PBEsol+DMFT predicts that MnPdO4 [C2/m] (remark: not the ground state) has a highest long-lived on-site d-electron moment in the paramagnetic (PM) phase of 2.944 μ_B and a maximum instantaneous local moment of a d shell of 3.146 μ_B.

N12-SX gives a Ga2Te5(101) slab [No. 87] (slab thickness = 20.6 Å) a calculated Eg of 1.51 eV. In experiments on Ga2Te5 (I4/m), the smallest direct gap is 1.36 eV (film, optical absorption corrected for scattering).

PBEsol gives a MgY2Sc(110) slab [No. 123] (slab thickness = 9.9 Å) a calculated Eg of 0.00 eV.

r2SCAN+SOC predicts that Ca3Hg2As2P2 [No. 8] (remark: doubtful: it includes the strain energy of another functional's geometry) has a formation energy referenced to the C2/m phases of Ca3Hg2As4 and Ca3Hg2P4 of 8.021 meV atom⁻¹.